At the BEEF-vdW level, Fe3Ge in Fm-3m (+2.4% uniaxial strain along [111]) shows a magnetic moment of 1.52 μB/atom. Measurements on unstrained Fe3Ge (Fm-3m) find a saturation moment per atom of 1.323 μB (saturation magnetisation). At the PET-MAD-S 1.6 (machine-learned potential) level, PdPtRuNb in Pmmm, no. 47 shows a bulk modulus B of 215 GPa. At the r2SCAN level, TlBiF₆ in R3̄, no. 148 ((101̄0) biaxial strain, ε = +2.4%) shows a static dielectric constant κ of 10.9. At the r2SCAN level, Cu₃AgIr in Cm, no. 8 ((001) biaxial strain, ε = +3.6%) shows a longest Ag–X distance (X = first-shell neighbor) of 2.777 Å and an out-of-plane strain ε⊥ for the (001) orientation of -2.837 %. At the r2SCAN level, Rb₃KCl₄F₄ in Amm2, no. 38 (shear strain of +1.8% between the [001] and [100] directions) shows an E_strain of 0.097 meV per atom and a shear stress component of 0.072 GPa. At the PBEsol level, Mn₃AsTe₄ in I4̄2m, no. 121 (remark: not the ground state; without LO-TO splitting) shows a maximum zone-center phonon frequency (no LO-TO splitting) of 192 cm-1. At the HSE06+D3(BJ) level, SbP₅ in Cm, no. 8 (with the lattice vectors of AsP₅) shows a calculated lowest direct bandgap of 0.817 eV. At the PET-OMAD-S (machine-learned potential) level, Al3PAs2 in P3m1 (-1% uniaxial strain along [1-100]) shows an E_strain of 0.709 meV per atom and a uniaxial stress σ (positive in tension) of -1.020 GPa. According to r2SCAN, Zn₃HgSe₂Te₂ in Cm, no. 8 has a hole effective mass (harmonic mean over directions) of 0.208 m_e. At the PBEsol level, thenardite-type Cd₂SiO₄ shows a calculated energy band gap of 1.58 eV. At the PBEsol level, In₄SSe in C2/m, no. 12 ((001) biaxial strain, ε = +2%) shows a calculated energy band gap of 0.00 eV. At the PBEsol level, Sn₂HgMgAs₄ in I4̄, no. 82 shows a bulk modulus B of 53 GPa. According to PBEsol, Ni₅Si in Cmmm, no. 65 has a mean atomic volume of 10.4 A^3/atom. According to BEEF-vdW, Al₃RhPtRu in Amm2, no. 38 has a formation energy of -0.72 eV/atom. At the HSE06 level, TlBiTe2 in R3m shows a wavenumber of the lowest-lying optical phonon at the Brillouin zone centre (negative if imaginary) of 36.36 cm-1. According to MGGAC, Sr₄AsBiO in I4mm, no. 107 (with the lattice vectors of Sr₄SbBiO) has a calculated lowest direct bandgap of 1.917 eV. According to PBEsol, Ti₆N in P3̄1m, no. 162 ((0001) biaxial strain, ε = +1%) has a mean atomic volume of 15.1 A^3/atom. According to rev-vdW-DF2, Au3InSb2 in I4/mmm has a formation energy of -0.04 eV/atom. At the r2SCAN level, Al₃TaTi₂ in Cmmm, no. 65 shows a formation energy of -0.41 eV/atom. At the LAK level, AgLaSrGe in F4̄3m, no. 216 shows a calculated energy band gap of 0.00 eV. At the r²SCANh level, Y2Ga2Al3As7 in R3m shows a calculated energy band gap of 1.70 eV. At the r²SCAN+rVV10 level, LiNaAg2I4 in I-42m shows a formation energy of -1.00 eV/atom. At the PBEsol level, GaPd₂Y in P6₃/mmc, no. 194 (9 GPa) shows a density of electronic states g(E) within roughly 0.2 eV on either side of the Fermi level of 0.505 states/eV per atom. According to LDA, InAu₂Pd in P4/mmm, no. 123 (remark: doubtful: it includes the strain energy of another functional's geometry) has a formation energy of -0.29 eV/atom.